Calculated properties

Measurements on CdO (rocksalt, Fm-3m) find a highest zone-centre phonon of 262 cm⁻¹ (infrared measurements). We ran DFT (r2SCAN) on zinc-blende cadmium oxide (remark: without LO-TO splitting) and found that its top optical phonon is 343 cm⁻¹.
We ran PBEsol+U on SrCrF6 (P312, trigonal) (same cell size and shape as SrMoF6) and found that its lowest optical phonon at the zone centre (negative if imaginary) is 64.80 cm⁻¹.
We ran MACE-MPA-0 (machine-learned potential) on Ti3Al5 (Fmm2, orthorhombic) and found that its shear modulus (Hill average) is 41.19 GPa, its Young's modulus (Hill average) is 110.3 GPa, its Poisson's ratio (Hill average) is 0.339, its longitudinal speed of sound in a polycrystal is 6.935 km/s, its transverse speed of sound in a polycrystal is 3.424 km/s and its elastic Debye temperature is 449.9 K.
When RbIF6 (R-3) (on the lattice of CsIF6) is calculated with r2SCAN+D3(BJ)-ATM (remark: without LO-TO splitting), the top optical phonon is 562 cm⁻¹.
We ran vdW-DF on PdCo3Si4 (R3, rhombohedral) and found that its density of states within about 0.2 eV of the Fermi level is 0.431 states/eV per atom.
Experimentally, unstrained Zr2Al (phase not stated) has a band gap of 0 eV (metallic, no gap). When Zr2Al (I4/mcm, tetragonal) (uniaxial [100] strain of +4.5%) is calculated with hybrid DFT (HSE06), the calculated band gap is 0.00 eV.
We ran DFT (r2SCAN) on AlNbO4 (F-43m) (at 6 GPa) and found that its calculated smallest direct gap is 5.702 eV.
We ran DFT (r2SCAN) on Hf3Co3Ni3In2Ga (Imm2) and found that its mean distance from Ga to its 8 nearest neighbours is 2.619 Å.
We ran rev-vdW-DF2 on ordered Hf1.5Zr0.5Rh (P4/mmm, tetragonal) and found that its volume is 18.7 Å³ per atom.
We ran PBEsol+D3(BJ)-ATM on chalcopyrite magnesium silicon arsenide (under 2 GPa) and found that its lowest optical phonon at the zone centre (negative if imaginary) is 60.96 cm⁻¹.
We ran HSEsol on FeMn2CoAl2 (I4/mmm, tetragonal) and found that its density of states within about 0.4 eV of the Fermi level is 0.328 states/eV per atom, its spin polarisation near the Fermi level is -30.10 %, its largest spin moment on one atom is 3.890 μB and its energy of mixing from FeCo3Al2 and FeMn3Al2 in the P4/mmm structure is 74.50 meV/atom.
When CsIrTe2 (P63/mmc, hexagonal) is calculated with DFT (LDA), the hole mass (harmonic mean over directions) is 0.954 m_e.
We ran hybrid DFT (HSE06) on CoFI (P21/m, monoclinic) and found that its calculated band gap is 2.34 eV.
We ran PET-MAD-S 1.6 (machine-learned potential) on ordered Sn0.5Ge0.25Si0.25 (Cm, monoclinic) and found that its bulk modulus is 58 GPa.
When YTlSSe (P-6m2, hexagonal) (uniaxial [0001] strain of -3.6%) is calculated with WC, the volume is 25.9 Å³ per atom.
When Ga2AlP2N (Imm2, orthorhombic) is calculated with DD-RSH-CAM, the calculated band gap is 1.26 eV.
We ran PET-OMat-S (machine-learned potential) on CoPt3Si8 (Cmmm, orthorhombic) and found that its volume is 15.4 Å³ per atom.
When Mg3Zn3SnO8 (C2/m) is calculated with rigid-ion Morse (force field) (remark: without LO-TO splitting), the top optical phonon is 817 cm⁻¹.
When InGa4As2Sb3 (R3m, rhombohedral) (+1.5% [0001] uniaxial strain, lateral dimensions fixed) is calculated with DFT-PBEsol, the density of states within about 0.2 eV of the Fermi level is 0.029 states/eV per atom, the energy relative to the unstrained cell is 2.071 meV/atom and the uniaxial stress, positive in tension is 1.606 GPa.
We ran hybrid DFT (HSE06) on SbAsN6 (R3) and found that its volume is 11.6 Å³ per atom.
When InAl4Sb3As2 (I-4m2, tetragonal) is calculated with hybrid DFT (HSE06), the calculated smallest direct gap is 1.614 eV, the hole mass (harmonic mean over directions) is 0.200 m_e, the shear modulus (Hill average) is 34.04 GPa, the Young's modulus (Hill average) is 85.82 GPa, the elastic constant C11 is 111.7 GPa and the elastic constant C12 is 24.07 GPa.
When ordered Mg0.25Zn0.75O (Cmmm, orthorhombic) (uniaxial [100] strain of -1.2%) is calculated with rigid-ion Morse (force field), the energy relative to the unstrained cell is 1.188 meV/atom and the uniaxial stress, positive in tension is -3.498 GPa.
We ran TM on PtCo3Ge2 (P4mm) and found that its density of states within about 0.4 eV of the Fermi level is 0.876 states/eV per atom, its spin polarisation near the Fermi level is -59.22 % and its largest spin moment on one atom is 1.455 μB.
When ZnO (P63mc) is calculated with hybrid DFT (HSE06) (remark: without LO-TO splitting), the top optical phonon is 579 cm⁻¹.
When MgZrNi2 (P4/mmm, tetragonal) is calculated with GAM, the volume is 16.0 Å³ per atom.
We ran AM05 on Ga2TaNbO8 (Cm, monoclinic) (remark: doubtful) and found that its hole mass (harmonic mean over directions) is 2.558 m_e.
We ran DFT-PBEsol on ordered Hf0.75Zr0.25O2 (P1, triclinic) (remark: doubtful) and found that its hole mass (harmonic mean over directions) is 2.790 m_e.
When BaAu2Si2 (Fmmm, orthorhombic) is calculated with TM, the volume is 20.6 Å³ per atom.
When LiGeP (R3m, rhombohedral) is calculated with BEEF-vdW (remark: doubtful), the hole mass (harmonic mean over directions) is 0.289 m_e.
When NaInRuH6 (P312, trigonal) is calculated with optB88-vdW, the volume is 11.3 Å³ per atom.
We ran HISS+SOC on MgMo2Si2 (P4/mbm, tetragonal) and found that its density of states within about 0.2 eV of the Fermi level is 0.045 states/eV per atom.
We ran r2SCAN+SOC on BaNa2Y (P4/mmm) and found that its density of states within about 0.2 eV of the Fermi level is 1.445 states/eV per atom.